formula	space group	case	theory	driving force to decompose in water at pH 1 and 0.3 V [eV per atom]	share of its atoms other than O and H that dissolve or leave as gas at pH 1 and 0.3 V [%]	volume of the solids with oxygen that it turns into at pH 1 and 0.3 V, over its own
monoclinic ScHf6N	C2/c	pH: 1	a Pourbaix diagram (r2SCAN, with tabulated energies of ions and oxides)	6.13	25	1.3